Calculated properties

CaFe2O4 (calcium ferrite) (Cmcm, No. 63) | r2SCAN+U | μ0M 0.00 T | energetic preference for ferromagnetism over the lowest-lying alternative ordering -110 meV per magnetic atom
Sr2FeAlO6 (Fm-3m, No. 225) | r2SCAN meta-GGA | μ0M 0.00 T
ScCoSn (Pnma, No. 62) | r2SCAN meta-GGA | μ0M 0.00 T | magnitude of the spin polarisation of the Fermi-level density of states 0.00 % | energetic preference for ferromagnetism over the lowest-lying alternative ordering -64 meV per magnetic atom
Sr2CrTaO6 (Fm-3m) | r2SCAN meta-GGA | μ0M 0.00 T
Ca2RhIrO6 (C2/m, No. 12) | r2SCAN meta-GGA | μ0M 0.00 T | magnitude of the spin polarisation of the Fermi-level density of states 0.00 % | energetic preference for ferromagnetism over the lowest-lying alternative ordering -24 meV per magnetic atom
MnCoGe (Pnma, No. 62) | r2SCAN meta-GGA | μ0M 1.20 T | magnitude of the spin polarisation of the Fermi-level density of states 84 % [measured: saturation moment per atom = 1.387 μB (polycrystal, 5 K, SQUID magnetometry)]
Sr2MnZrO6 (Fm-3m) | r2SCAN+U | μ0M 0.00 T
TaVO4 (I4_1md, No. 109) | r2SCAN meta-GGA | μ0M 0.35 T | energetic preference for ferromagnetism over the lowest-lying alternative ordering 9.5 meV per magnetic atom
NiSO4 (nickel sulfate) (Cmcm, No. 63) | r2SCAN+U+rVV10 | μ0M 0.00 T | energetic preference for ferromagnetism over the lowest-lying alternative ordering -10 meV per magnetic atom
Y8MnNi8Bi7 (F-43m, No. 216) | r2SCAN meta-GGA | μ0M 0.00 T
FeAl (iron monoaluminide) (P4/mmm, No. 123) | r2SCAN meta-GGA | μ0M 0.00 T | magnitude of the spin polarisation of the Fermi-level density of states 0.00 % | energetic preference for ferromagnetism over the lowest-lying alternative ordering -180 meV per magnetic atom